| formula | symmetry | theory | result | experiment |
|---|---|---|---|---|
| hafnium titanium nitride (HfTiN) | Pmn2₁ | PBEsol | E_f -1.37 eV per atom | - |
| AgAlS2 | P3m1 | GW (G₀W₀@PBE) | calculated bandgap energy 2.83 eV | AgAlS2 (I-42d): band gap = 3.13 eV (single crystal, room-temperature gap) |